{"compound": "MnCr2S4", "space_group": "P-1", "method": "PBEsol+SOC", "total magnetic moment per atom [μ_B/atom]": 0.00, "lab value": "MnCr2S4 (Fd-3m): saturation moment per atom 0.1757 μB (single crystal, 1.8 K, SQUID magnetometry)"}
{"compound": "ordered Mg₀.₅Zn₀.₅Se", "space_group": "#166", "system": "under biaxial strain of +1% in the (0001) plane", "method": "DFT (PBEsol)", "cell volume per atom [Å³/atom]": 19.6}
{"compound": "2H-MoTe₂", "space_group": "#194", "method": "rev-vdW-DF2", "calculated bandgap energy [eV]": 0.70, "lab value": "band gap 1.0 eV (2H, indirect, bulk)"}
{"compound": "LaCaAuAg", "space_group": "F-43m", "method": "HISS", "cell volume per atom [Å³/atom]": 26.4}